## Ba3Sr13Al8Ru8O48 in No. 160
r2SCAN results
computed E_gap: 0.62 eV

## Ni2IrO4 in No. 71
r²SCAN+U results
heat of formation: -1.00 eV per atom

## Ta2Ir6C in Fm-3m
r2SCAN results
modulus of rigidity: 83 GPa
modulus of elasticity in tension: 230 GPa

## Ca2Cu3ZnMn2Se8 in Cm
r2SCAN results
V/N: 23.0 Å^3/atom

## Fe3Ga4Ge3 in No. 229, double counting: fixed, bands: pbesol, kelvin: 600
PBEsol+DMFT at 600 K with a fixed double counting, paramagnetic results
gap in the paramagnetic DMFT spectral function: 0.0 eV
correlation-induced mass enhancement calculated with DMFT: 2.16
γ per formula unit (DMFT): 75.9 mJ/(mol K²)
DMFT long-time local moment along one axis in the paramagnetic state, maximum over sites: 0.89 μ_B
largest single-axis instantaneous local moment from dynamical mean-field theory: 1.86 μ_B

## LuCoC in No. 131, bands: pbesol
PBEsol+Gutzwiller results
ratio of the Gutzwiller effective mass to the band mass: 1.28
T-linear electronic heat capacity coefficient per formula unit within the Gutzwiller approximation (GA): 7.7 mJ/(mol K²)
single-axis root-mean-square local moment of the most magnetic atom in the Gutzwiller approximation: 1.45 μ_B

## HgW4O12 in No. 229
r2SCAN results
ρ_calc: 8.30 g/cm^3
cohesion energy: 5.95 eV per atom
electronic DOS g(EF): 0.295 per eV per atom

## (100)-oriented MnGeO4 surface in No. 109
r²SCAN+U results
surface formation energy: 1.15 J/m^2

## (110)-oriented NiRuSbO6 surface in No. 65
r²SCAN+U results
remark: may be polar
surface formation energy: 1.39 J/m^2

## BaZr4Si2 in No. 2
r2SCAN results
remark: the magnetic order is undecided
largest local moment: 0.29 μ_B
magnetization: 0.00 T
absolute spin polarisation at the Fermi level: 1 %

## Hf3N4 in No. 62
r2SCAN results
ρ_calc: 11.83 g/cm^3
cohesion energy: 7.31 eV per atom
measured: Hf3N4 (cubic (c-Hf3N4), I-43d): density = 13.06 g/cm³

## CsMn2SbBr2 in No. 16
r2SCAN results
heat of formation: -1.03 eV per atom

## Rb7K2Pt2C4I5 in No. 12
r²SCAN+rVV10 results
ρ_calc: 3.89 g/cm^3
energy relative to competing phases: 35 meV atom⁻¹
cohesion energy: 3.79 eV per atom

## Sc4FeGa12 in No. 229
r2SCAN results
V/N: 16.7 Å^3/atom

## baddeleyite-type TiO2 in No. 14
r2SCAN results
V/N: 9.7 Å^3/atom
measured: volume = 8.68 Å³/atom (diffraction)

## FeSc2Te4 in No. 10
r²SCAN+rVV10 results
largest local moment: 3.37 μ_B
magnetization: 0.00 T
absolute spin polarisation at the Fermi level: 0.00 %
energetic preference for ferromagnetism over the lowest-lying alternative ordering: -34.3 meV per magnetic atom

## FeSi3 in No. 15
the learned potential PET-OMATPES, at its own relaxed structure and not DFT's results
mean atomic volume of the MLFF-optimized structure: 14.46 Å^3/atom
MLIP formation energy (MLIP-relaxed structures): 0.021 eV per atom
energy relative to competing phases from a machine-learning potential at its own optimized geometries: 216 meV atom⁻¹

## Cu2Ga2TaSe5 in P-1
r²SCAN+rVV10 results
computed E_gap: 0.00 eV

## Bi3O4 in Fm-3m
r²SCAN+rVV10 results
heat of formation: -0.95 eV per atom

## Sc3ZrGeAs3 in No. 221, start: HSE06
G0W0 from HSE06 with spin-orbit coupling results
energy margin of the class assignment at the G0W0 level: 0.14 eV

## CrMn3Ga2 in No. 99
PBEsol results
ρ_calc: 8.57 g/cm^3
electronic DOS g(EF): 0.80 per eV per atom

## (001)-oriented Zn3SnGe2Sb2Te2 surface in No. 119
r²SCAN+rVV10 results
surface formation energy: 0.57 J/m^2

## ZnInSbTe in P3m1
r²SCAN+rVV10 results
total magnetic moment per atom: 0.00 Bohr magnetons per atom

## Y2NiBC2 in P4/nmm
r2SCAN results
ρ_calc: 5.53 g/cm^3
energy relative to competing phases: 137 meV atom⁻¹
cohesion energy: 6.16 eV per atom
electronic DOS g(EF): 0.50 per eV per atom